DFT results

formula, space group, system, method, remark, result, measured
SnSe2, -, "2D sheet, εyy = +2.4%, other strain components zero, y in-plane and ⊥ shortest lattice vector", HSE06@PBE, -, ionisation energy 6.5 eV, -
NaInClI, P4/mmm, -, revPBE, -, heat of formation -1.2 eV/atom, -
Co6HgSn, R-3m, -, SevenNet-l3i5 (machine-learned potential), -, lowest optical phonon frequency at Γ (imaginary shown as negative) 43.25 cm-1, -
Hf2ZrNbS8, P-3m1, -2% (0001) biaxial strain, PBE+D3(BJ), -, D(E) averaged from about 0.4 eV below to about 0.4 eV above EF 0.203 states/eV per atom; strain energy 9.655 meV/atom; average in-plane stress (tensile positive) -3.723 GPa, -
Cs2Cu2TiSe4, P42/mcm, pressurized to 0.5 GPa, CHGNet 0.3.0 (machine-learned potential), -, mean atomic volume 28 Å³/atom, "Cs2Cu2TiSe4 (P42/mcm) at ambient pressure: volume 27.08 Å³/atom (153 K, diffraction)"
NbVO5, Cm, -, WC, -, heat of formation -2.6 eV/atom, -
ZrSSe, P2/m, -, PBE+D3(BJ), -, mean atomic volume 23 Å³/atom, -
hcp Cu, P63/mmc, -, DFT (PBE), without LO-TO splitting, top zone-centre optical mode 261 cm-1, -